Calculated properties

At the HSE06+D3(BJ) level, CdI2-type HfS2 (at 1 GPa) shows an average volume per atom of 20.8 Å³ per atom.
According to PBEsol, SnPb5Te6 (space group C2/m) (+0.75% biaxial strain in the (100) plane) (remark: without LO-TO splitting) has a highest Γ-point phonon frequency of 106 cm^-1.
According to MS-B86bl, Au5Sn (space group C2) (remark: doubtful: it includes the strain energy of another functional's geometry) has a formation enthalpy of -0.07 eV/atom. Measurements on Au5Sn (ζ′, hcp, R32) find a formation enthalpy of -34.8 kJ/mol.
At the PBEsol level, BeZn2CdS4 (space group P-42m) shows a formation enthalpy of -0.81 eV/atom.
According to vdW-DF3-opt1, Cs2NaSbSe4 (space group I-42m) has a compression modulus of 17 GPa.
At the PET-OMAD-S (machine-learned potential) level, Ti2TaBi (space group P4/mmm) shows an average volume per atom of 18.6 Å³ per atom.
According to WC, InGaBP3 (space group P3m1) (+1% biaxial strain in the (0001) plane, other dimensions held) has a computed band gap E_g of 0.17 eV.
At the GFN1-xTB (tight binding) level, SiC (space group Imm2) (at 4 GPa) (remark: without LO-TO splitting) shows a highest Γ-point phonon frequency of 856 cm^-1. When SiC (3-layer polytype, F-43m) at ambient pressure is measured, the highest zone-centre phonon is 795 cm⁻¹ (Raman).
At the r²SCAN level, CdPbSTe (space group Cm) shows an average volume per atom of 27.4 Å³ per atom.
According to BEEF-vdW, V3NbY4Si4 (space group I-42m) has a net spin moment of 0.06 μB per atom.
According to Stillinger-Weber (force field), Zn3Hg3S4Se2 (space group P3m1) has a compression modulus of 74 GPa.
At the PBEsol level, Ni10MoCr (space group I4/mmm) shows an average volume per atom of 10.8 Å³ per atom.
According to optB88-vdW, InAgTeSe (space group P1) (remark: doubtful: it includes the strain energy of another functional's geometry) has an alloy formation enthalpy from the R-3m parent compounds AgInSe2 and AgInTe2 of 8.621 meV/atom.
According to PBEsol, B4N2PAs (space group R3m) has a softest optical mode frequency at q = 0 (negative if unstable) of 151.7 cm^-1.
According to MS0, La2CaO4 (space group Fd-3m) has a computed band gap E_g of 4.35 eV.
According to LDA, In4Sb3N (space group P-43m) has an average volume per atom of 28.4 Å³ per atom.
At the rev-vdW-DF2 level, RhKTe2 (space group P-3m1) (remark: without LO-TO splitting) shows a highest Γ-point phonon frequency of 196 cm^-1.
According to PET-MAD-S 1.6 (machine-learned potential), LaAl2GaN4 (space group Pmm2) (remark: without LO-TO splitting) has a highest Γ-point phonon frequency of 736 cm^-1.
At the rMS-RPBEl level, AlWO4 (space group Cmmm) (-4.5% uniaxial strain along [001], other dimensions held) shows a mean density of states in a window of roughly ±0.2 eV centred on E_F of 0.178 states/eV per atom, a strain energy of 33.32 meV/atom and an applied uniaxial stress (σ > 0 for tension) of -24.07 GPa.
At the WC level, RhAgS2 (space group R-3m) (on the lattice of AuRhS2) shows a computed band gap E_g of 0.64 eV.
At the r2SCAN+D3(BJ) level, NbTaCSe2 (space group P3m1) shows an average volume per atom of 17.2 Å³ per atom.
At the PET-MAD-S 1.6 (machine-learned potential) level, tetragonal MoGe2 (-3.6% uniaxial strain along [100], other dimensions held) (remark: without LO-TO splitting) shows a highest Γ-point phonon frequency of 255 cm^-1.
According to r²SCAN, BaGe2O5 (space group P-1) has a formation enthalpy of -2.18 eV/atom.
According to SevenNet-l3i5 (machine-learned potential), Ag3Zr6TiHf2 (space group Cmmm) (+3% biaxial strain in the (001) plane) (remark: without LO-TO splitting) has a highest Γ-point phonon frequency of 193 cm^-1.
At the HSE06 level, Cd2Si2As3N (space group C2) shows a computed band gap E_g of 0.76 eV.
At the mBJ level, Sc2O2S (space group P-3m1) shows an electron effective mass m* of 0.89 m_0.
According to TM, B19 IrW (+1.6% biaxial strain in the (001) plane) has a mean density of states in a window of roughly ±0.2 eV centred on E_F of 0.611 states/eV per atom, a Fermi-surface average of v_F of 5.722 10⁵ m/s, a strain energy of 17.19 meV/atom and an average in-plane normal stress (+ tensile, − compressive) of 11.57 GPa.
According to r²SCAN, Cs2TeI4 (space group I4/mmm) has a formation enthalpy of -1.24 eV/atom.
According to mBJ, RuLaCa2O6 (space group P-1) (remark: not the ground state) has a net spin moment of 0.30 μB per atom.
According to SevenNet-0 (machine-learned potential), Mo2Hf2CN3 (space group P4/mmm) (remark: without LO-TO splitting) has a highest Γ-point phonon frequency of 485 cm^-1.
At the r2SCAN+D3(BJ) level, CdBeSSe (space group Pmc21) shows a computed band gap E_g of 2.52 eV.
At the mBEEF level, Nb3W4 (space group I4/mmm) shows an average volume per atom of 16.2 Å³ per atom.